DFT results

## Al2CoRu2 in I4/mmm, #139, (101)-oriented surface, slab thickness = 9.0 Å
DFT (PBEsol) results
specific surface energy: 2.75 J m-2

## Sc2Zn2Al in P4/mbm, (100) surface, 10.1 Å film
SG4 results
E_vac − EF: 3.26 eV

## Sn6InCu3Au2 in Cm, #8, neutral vacancy on the tin sublattice (V_Sn) (next to 4 Au and 2 Cu), 36 atoms per supercell, pure elements as reference
DFT (PBEsol) results
energy of formation: 1.28 eV

## NbW2TiO8 in Cmm2, #35, (100)-oriented surface, slab thickness = 10.1 Å
BEEF-vdW results
density of states within about 0.2 eV of the Fermi energy: 0.384 states/eV per atom

## Y6GeP2Se3 in P-1
BEEF-vdW results
density of states within about 0.4 eV of the Fermi energy: 0.295 states/eV per atom

## GaZn3Pd4Ba2 in P-4m2, #115, neutral gallium-on-zinc antisite (Ga_Zn) (4-fold site), 30 atoms/cell
DFT (PBEsol) results
density of states within about 0.4 eV of the Fermi energy: 0.458 states/eV per atom

## EuZnSbF in P4/nmm
HSE06 hybrid DFT results
magnetization M: 1.75 μB/atom

## Ga2La5 in Ibam, #72
DFT (PBEsol) results
remark: without LO-TO splitting
highest Γ-point phonon frequency: 147 1/cm

## Cu5Pt2Ge in Pbam, #55
DFT (PBEsol) results
density of states within about 0.4 eV of the Fermi energy: 0.344 states/eV per atom
Hill shear modulus: 52.46 GPa
polycrystalline Young's modulus (Hill): 144.1 GPa
Hill-averaged Poisson ratio: 0.373
polycrystalline longitudinal sound velocity: 4.510 km s⁻¹
vt (polycrystal): 2.029 km s⁻¹

## nevskite (BiSe) in P-3m1, #164, niobium at the bismuth position (Nb_Bi) (site 1 of 3), on 1 of 18 sublattice sites
rVV10 results
remark: doubtful: the moment doesn't fit the electron count, so bands are partly filled on this k-mesh
M_tot per cell: 2.131 Bohr magnetons
maximum site-projected spin moment: 1.265 Bohr magnetons

## Al3InP2Sb2 in R3m, #160, (11-20)-oriented surface, slab thickness = 10.5 Å
N12-SX results
calculated electronic band gap: 1.21 eV

## AgLa3SiSe7 in P63, #173, antimony at the selenium position (Sb_Se) (site 1 of 3), on 1 of 28 sublattice sites
DFT (PBEsol) results
ΔE_sub: 2.71 eV

## Gd2SrO4 in Fd-3m, #227, neutral vacancy on the oxygen sublattice (V_O), 28 atoms per supercell, pure elements as reference
DFT (PBEsol) results
energy of formation: 6.29 eV

## CuAg7 in P4/mmm, #123, (110)-oriented surface, slab thickness = 8.1 Å
r2SCAN meta-GGA results
calculated electronic band gap: 0.00 eV

## beta-MgMoO4 in C2/m, Ti substituting for Mo (site 1 of 2), 1 in 4
DD-RSH-CAM results
remark: doubtful
calculated largest spacing between adjacent energy levels near the Fermi level: 5.495 eV
lab value: MgMoO4 (C2/m): optical gap 4.97 eV (the energy at which the edge's Urbach tails converge, from 100 to 500 K, by optical absorption, on a single crystal)

## PtSnO4 in I41md, #109
MACE-MPA-0 (machine-learned potential) results
heat of formation: -1.19 eV/atom